C17H19ClN2O3 (C2): calculated and measured properties

### Volume
| source | value | notes |
|---|---|---|
| lab | 9.49 Å³/atom | 298 K, diffraction |
| r2SCAN+rVV10 | 8.85 Å³/atom | calculated |